* NiO (R-3m), Fe substituting for Ni, 1 in 14: PBEsol (remark: doubtful: the moment doesn't fit the electron count, so bands are partly filled on this k-mesh) calculated widest gap near the Fermi level 0.728 eV, calculated gap between filled and empty levels 0.000 eV; vs expt.: undoped NiO (R-3m): band gap = 4.0 eV (powder, O K-edge x-ray emission and absorption)